formula & space group & case & functional & remark & average volume per atom [Å³ per atom] & experiment \\
\hline
InBP$_2$ & No. 156 & - & PBE & - & 18.3 & - \\
rock-salt tantalum monocarbide & No. 225 & - & rev-vdW-DF2 & - & 11.1 & volume = 11.04 Å³/atom (diffraction) \\
Cu$_3$Sn & No. 194 & - & SevenNet-0 (machine-learned potential) & - & 14.5 & Cu3Sn (Cmcm): volume = 14.29 Å³/atom (293 K, diffraction) \\
TaNbCN & No. 156 & - & PBEsol & - & 13.3 & - \\
Heusler TiNi2Ga & Fm-3m & - & LDA & - & 11.9 & volume = 12.71 Å³/atom (diffraction) \\
CuAl$_3$ & No. 65 & - & EAM (force field) & - & 15.5 & - \\
cubic diamond (carbon) & - & +1% (001) biaxial strain & LDA & - & 5.6 & unstrained C (Fd-3m): volume = 5.67 Å³/atom (303 K, diffraction) \\
AlBAs$_2$ & No. 160 & - & PBE & - & 18.7 & - \\
SnSi$_3$ & No. 115 & +0.75% (001) biaxial strain & GFN1-xTB (tight binding) & - & 24.3 & - \\
B$_4$Sb$_3$P & No. 215 & - & PBEsol & - & 16.1 & - \\
ScGaN$_2$ & No. 156 & -3% (0001) biaxial strain & PBE & - & 12.8 & - \\
zinc-blende beryllium selenide & No. 216 & uniaxial [111] strain of +1.5% & PBEsol & - & 17.1 & - \\
B$_2$NP & No. 156 & under 1.5 GPa pressure & r2SCAN & - & 8.7 & - \\
B11 ZrAg & - & - & rVV10 & - & 20.6 & volume = 19.85 Å³/atom (diffraction) \\
AgCuGe$_2$ & No. 164 & - & PET-OMat-S (machine-learned potential) & - & 18.2 & - \\
SrGaSiH & P3m1 & - & PBEsol & - & 18.1 & volume = 19.00 Å³/atom (diffraction) \\
zinc-blende BP & F-43m & - & GFN1-xTB (tight binding) & - & 12.0 & volume = 11.68 Å³/atom (diffraction) \\
HfZrC$_2$ & No. 123 & - & revPBE & - & 12.9 & - \\
MgHg$_2$Te$_3$ & No. 119 & - & PBEsol & - & 34.2 & - \\
SiGe & Pmma & -1.5% biaxial strain in the (001) plane & GFN1-xTB (tight binding) & - & 22.8 & - \\
Ge$_2$Si & No. 141 & +2% (001) biaxial strain & GFN1-xTB (tight binding) & - & 24.0 & - \\
YNiC$_2$ & No. 38 & - & PBEsol & - & 11.8 & - \\
NbTa$_3$ & No. 123 & - & r2SCAN & - & 18.1 & - \\
Na$_2$IBr & No. 123 & - & PBEsol & - & 29.8 & - \\
beta-LiAl & Fd-3m & -1% uniaxial strain along [110] & r2SCAN & - & 15.9 & - \\
hcp scandium & No. 194 & - & PBEsol & - & 23.6 & volume = 24.97 Å³/atom (diffraction) \\
AlB2-type TiB2 & P6/mmm & at 2.5 GPa & LDA & - & 8.1 & TiB2 (P6/mmm) at ambient pressure: volume = 8.59 Å³/atom (diffraction) \\
AlSb (aluminium antimonide) & - & - & PBEsol & - & 29.2 & volume = 28.86 Å³/atom (diffraction) \\
Ru$_2$GeTa & No. 123 & - & r2SCAN & doubtful & 14.8 & - \\
NaScS$_2$ & No. 166 & - & LDA & - & 18.9 & - \\
LiAg & No. 187 & - & PET-MAD-S 1.6 (machine-learned potential) & - & 16.0 & LiAg (Pm-3m): volume = 15.90 Å³/atom (diffraction) \\
rock-salt lutetium monosulfide & - & - & r2SCAN & - & 19.3 & volume = 18.85 Å³/atom (diffraction) \\